DFT results

* YInGa2Al2P6 (Cm): GW (G0W0@PBE) calculated electronic band gap 1.96 eV
* ScAu2FeO4 (C2/m), -1% biaxial strain in the (001) plane: vdW-DF-cx (remark: doubtful: the gap is so narrow that the bands may be crossed or inverted) calculated electronic band gap 0.05 eV
* BaSrHfSnO6 (P4/nmm): PBE0@PBE calculated electronic band gap 4.95 eV
* Al2PAs (P3m1), +1.2% biaxial strain in the (0001) plane: DFT (LDA) calculated electronic band gap 1.56 eV
* α-silicon nitride: PBE0@PBE calculated electronic band gap 6.83 eV [lab value: optical gap = 5.6 eV (powder, diffuse reflectance edge)]
* cubic strontium titanate (Pm-3m): DFT-HSE06 calculated electronic band gap 3.17 eV [lab value: band gap = 3.25 eV (perovskite, indirect)]
* Nb3Co (Pm-3n): DFT-PBEsol calculated electronic band gap 0.00 eV
* Li3Bi (Fm-3m), at 2 GPa: HSE06+D3(BJ) calculated electronic band gap 0.86 eV [lab value: Li3Bi (Fm-3m) at ambient pressure: band gap = 0.7 eV (thermal gap)]